Calculations on Ni in P6_3/mmc, no. 194 (started as P63/mmc) with EAM (force field) yield a mean atomic volume of 10.8 Å^3/atom. As measured, Ni (Fm-3m) has a volume of 10.94 Å³/atom (diffraction).
With PBE+D3, we obtain for Hg4S2SeTe in P3m1, no. 156 (P3m1 order with 10% unlike pairs) a relative energy vs. the P3m1 ordering with 20% heteroatomic pairs of -0.081 meV/atom.
With r2SCAN meta-GGA, we obtain for Ti2IrPdSi4 in Pm, no. 6 a shortest Si nearest-neighbour distance of 2.401 Å and a distance from silicon to the furthest atom in its first coordination sphere of 2.942 Å.
Calculations on MgZnO2 in R-3m with MACE-MPA-0+D3(BJ) (machine-learned potential) yield a shear modulus (VRH average) of 84.61 GPa, a Hill-averaged Young's modulus of 217.6 GPa and an energy relative to the Pmn21 phase of -15.33 meV/atom.
Calculations on Pb3CdSeTe3 in Pmmm (-3.6% uniaxial strain along [010], other dimensions held) with GGA-PBE yield a stress along the uniaxial loading direction (positive for tension) of -4.755 GPa.
Calculations on Cd2ZnSTe2 in P3m1 with MACE-MPA-0+D3(BJ) (machine-learned potential) yield a stiffness matrix element C44 of 8.54 GPa, a ν (Hill average) of 0.386, a longitudinal wave velocity of the polycrystalline aggregate of 3.183 km s⁻¹, a polycrystalline shear wave velocity of 1.374 km s⁻¹ and a Debye temperature (elastic) of 149.1 K.
Calculations on MnFe3 in R-3m, no. 166 with AM05 yield a net spin moment of 1.82 Bohr magnetons per atom.
Calculations on BaMg2Bi2 in P-3m1 (+3% biaxial strain in the (0001) plane) with GGA-PBE yield a computed smallest direct gap of 0.322 eV.
With MACE-MPA-0+D3(BJ) (machine-learned potential), we obtain for B4N3As in P-6m2 (on the lattice of B4N3P) a softest optical mode frequency at q = 0 (negative if unstable) of -908.7 cm^-1.
Calculations on InGaAlAs3 in Cm, no. 8 (+1% uniaxial strain along [001]) with GW (G0W0 from PBE) yield a computed smallest direct gap of 1.255 eV.
Calculations on WMoSTe3 in Pmc21 (+2% biaxial strain in the (001) plane) with rev-vdW-DF2 yield a distance from tellurium to the furthest atom in its first coordination sphere of 2.758 Å and a perpendicular strain ε⊥ along the (001) normal of -1.042 %.
Calculations on Ga3AlP3As in Amm2, no. 38 with MACE-MPA-0 (machine-learned potential) yield a formation energy from the elements of -0.45 eV per atom.